GdCd3 (P63/mmc): calculated and measured properties

### Lattice constant a
| source | value | notes |
|---|---|---|
| measured | 6.623 Å | powder X-ray diffraction |
| PBEsol | 6.559 Å | calculated |

### Lattice constant c
| source | value | notes |
|---|---|---|
| measured | 4.933 Å | powder X-ray diffraction |
| PBEsol | 4.899 Å | calculated |